{"compound": "ZrTiMoSi6", "space_group": "P2", "method": "MACE-MPA-0 (machine-learned potential)", "GH [GPa]": 114.5, "VRH Young's modulus [GPa]": 285.7, "Poisson's ratio (Voigt–Reuss–Hill average)": 0.247, "polycrystalline P-wave velocity [km/s]": 8.194, "transverse sound velocity vt of the polycrystalline aggregate [km/s]": 4.747, "Debye temperature from elastic constants [K]": 641.0}
{"compound": "trigonal Zr2Nb4C3N3", "space_group": "P3m1", "method": "MACE-MPA-0 (machine-learned potential)", "incompressibility [GPa]": 297}
{"compound": "tetragonal ordered Sn0.5Ge0.5Pb3", "space_group": "P-42m", "system": "+0.75% biaxial strain in the (001) plane", "method": "r2SCAN meta-GGA", "perpendicular strain ε⊥ along the (001) normal [%]": -0.966}
{"compound": "MnSiCO", "space_group": "Cm", "system": "+0.75% biaxial strain in the (001) plane", "method": "DFT (PBE)", "harmonic mean of the directional hole effective masses [mₑ]": 1.220, "largest atomic spin magnetic moment [Bohr magnetons]": 4.078, "strain energy per atom [meV atom⁻¹]": 1.212, "mean biaxial stress (tension positive) [GPa]": 2.445}
{"compound": "hexagonal CsNiGeO4", "space_group": "P6_3", "method": "PBE+U", "a [Å]": 5.562, "cell length c [Å]": 9.441}
{"compound": "1T-titanium diselenide", "space_group": "P-3m1", "system": "-1.2% biaxial strain in the (0001) plane", "method": "r²SCAN+rVV10", "lowest zone-center optical phonon frequency (negative if imaginary) [cm⁻¹]": 144.8}
{"compound": "gallium phosphide", "system": "on the lattice of InP", "method": "GFN1-xTB (tight binding)", "GH [GPa]": 28.15, "VRH Young's modulus [GPa]": 64.22, "single-crystal elastic constant C11 [GPa]": 62.93, "single-crystal elastic constant C12 [GPa]": 13.19, "single-crystal elastic constant C44 [GPa]": 30.58, "Poisson's ratio (Voigt–Reuss–Hill average)": 0.141, "expt.": "unstrained GaP (zincblende, F-43m): shear modulus 58 GPa (isotropic polycrystal average), Young's modulus 142.9 GPa (isotropic polycrystal average), Poisson's ratio 0.307"}
{"compound": "trigonal Ga5InAs6", "space_group": "P3m1", "method": "rSCAN", "electron band mass [mₑ]": 0.04}
{"compound": "hexagonal SiSb", "space_group": "P6_3/mmc", "method": "DFT (PBEsol)", "remark": "doubtful", "density of states within about 0.2 eV of the Fermi energy [states/eV per atom]": 0.173, "average band velocity magnitude at EF [10⁵ m/s]": 5.908}
{"compound": "cubic elpasolite cesium sodium yttrium fluoride", "method": "revPBE", "electron band mass [mₑ]": 0.49}
{"compound": "zirconium disulfide", "system": "2D form, on the lattice of SnS2", "method": "DFT-LDA", "ionization energy [eV]": 6.51}
{"compound": "InGa2Al3N6", "space_group": "P3m1", "system": "-2% uniaxial strain along [0001]", "method": "DFT (PBEsol)", "electron band mass [mₑ]": 0.26}
{"compound": "cubic InAlO3", "space_group": "Pm-3m", "system": "on the lattice of YAlO3", "method": "DFT (PBEsol)", "density of states within about 0.2 eV of the Fermi energy [states/eV per atom]": 0.260}
{"compound": "GeBiInSe4", "space_group": "I-4m2", "method": "DFT-LDA", "enthalpy of formation [eV/atom]": -0.21}
{"compound": "hexagonal manganese arsenide", "space_group": "P6_3/mmc", "system": "started as wurtzite", "method": "optB88-vdW", "remark": "not the ground state", "enthalpy of formation [eV/atom]": 0.06, "expt.": "formation enthalpy -59.9 kJ/mol (powder)"}
{"compound": "trigonal Hg3SSeTe", "space_group": "P3m1", "method": "PBE0", "remark": "doubtful: the k-mesh, or the interpolation on it, may be too coarse", "calculated electronic band gap [eV]": 0.67}